* In3GaN3As (P3m1), neutral vacant N site (next to 3 Ga and 1 In), 32 atoms per supercell, pure elements as reference: PET-OMat-S (machine-learned potential) defect formation enthalpy ΔH_f 1.46 eV
* NbCoSn (I-4m2), substitutional Fe impurity at the Co site, biaxial ε_∥ = -1.5% on (001), doping level 1/8: WC (remark: doubtful) total spin magnetic moment of the cell 0.997 Bohr magnetons
* sodium azide (C2/m), (100) slab, 17.7-Å-thick slab: optB86b-vdW (remark: doubtful: it includes the strain energy of another functional's geometry) surface energy σ 0.29 J/m^2
* Sb2AsS2 (C2/m): MACE-MPA-0 (machine-learned potential) (remark: doubtful: it relaxed to a cell whose proportions differ from the given one's by over 8%) volume 26.7 Å³/atom; vs measured: volume = 24.04 Å³/atom (diffraction)
* Co3Cu2 (Immm), (001) slab, 12.1-Å-thick slab: DFT-LDA mean nearest-neighbour distance 2.347 Å, slab thickness d between the centres of the outermost atoms 10.62 Å, shortest interatomic distance 2.276 Å
* zirconium dioxide (P4_2/nmc), (100) slab, 5.4-Å-thick slab: SevenNet-l3i5 (machine-learned potential) surface energy σ 1.53 J/m^2; vs measured: ZrO2 (tetragonal, P42/nmc): mean surface energy = 0.9 J/m² (nanostructure, surface enthalpy, nanocrystalline samples, area from XRD crystallite size, oxide melt solution calorimetry)
* β-beryllia, (001) slab, 9.4-Å-thick slab: HSEsol valence band maximum below the vacuum level 8.27 eV
* HfZrCN (P4/mmm): GGA-PBEsol near-Fermi-level density of states (DOS, window half-width ≈ 0.4 eV) 0.225 states/eV per atom
* TiTaAl4 (P2/m), (100) slab, 12.1-Å-thick slab: r²SCAN (remark: doubtful: it includes the strain energy of another functional's geometry) surface energy σ 1.84 J/m^2
* Cs2SnI6 (Fm-3m), neutral Cs vacancy, 36-atom cell: r²SCAN+D3(BJ) (remark: doubtful) total spin magnetic moment of the cell 0.993 Bohr magnetons
* ordered KBr0.75Cl0.25 (Im-3m), neutral K self-interstitial, 32 atoms per supercell, pure elements as reference: r²SCAN (remark: doubtful: it includes the strain energy of another functional's geometry) defect formation enthalpy ΔH_f 3.47 eV
* SrCaTi2O6 (I-42m), (100) surface, 8.1 Å film: GGA-PBEsol theoretical energy band gap 2.49 eV
* Ba7Ga4As9 (Pmmn), substitutional Si impurity at the As site (site 5 of 5), on 1 of 18 sublattice sites: GGA-PBEsol a 10.16 Å, b lattice parameter 16.94 Å, lattice constant c 6.670 Å, average distance from the impurity site to the 2 nearest atoms 2.418 Å, lattice volume change on a per-atom basis -0.135 %
* β-GaSe (P63/mmc), sheet, 2 layers: PBE+D3(BJ) cleaving energy 0.30 J/m^2
* ordered In0.5Al0.5As (Cm): GGA-PBEsol formation enthalpy -0.30 eV per atom
* Na2Zn2O3 (P2_1/c), neutral vacant Zn site, calculated in a cell of 28 atoms: r²SCAN total spin magnetic moment of the cell 2 Bohr magnetons, maximum site-projected spin moment 0.324 Bohr magnetons
* Cd3HgTe2S2 (Cm): Stillinger-Weber (force field) volume 29.1 Å³/atom
* Mg2Hg2SeTe3 (Pmm2), substitutional Sb impurity at the Te site (site 2 of 2), x_Sb = 8.33%: HSE (remark: doubtful: the k-mesh, or the interpolation on it, may be too coarse) total spin magnetic moment of the cell 1 Bohr magnetons, maximum site-projected spin moment 0.180 Bohr magnetons
* In6Te3SeS2, ultrathin sheet: LAK (remark: doubtful) valence band maximum below the vacuum level 5.87 eV
* CsCl-type HfRu, (110) slab, 6.8-Å-thick slab: PET-OMat-S (machine-learned potential) surface energy σ 2.21 J/m^2
* ZrVS4 (P-6m2), substitutional P impurity at the S site (next to 3 Zr), biaxial ε_∥ = +1% on (0001), doping level 1/16: DFT-LDA (remark: doubtful: it includes the strain energy of another functional's geometry) energy of substitution 2.58 eV
* silicon (I4_1/amd), As at a substitutional site, biaxial ε_∥ = -0.8% on (001), doping level 1/32: SCC-DFTB (tight binding) theoretical max. energy gap near E_F 1.045 eV, theoretical energy gap between occupied and unoccupied states 0.000 eV; vs measured: undoped Si (Fd-3m): band gap = 1.11 eV (300 K)
* HfZrTiN3 (P3m1), Sc substituting for Zr, 25% Sc: optB88-vdW near-Fermi-level density of states (DOS, window half-width ≈ 0.4 eV) 0.347 states/eV per atom
* La2LuScO6 (R3): GGA-PBEsol conduction-band effective mass 0.67 m0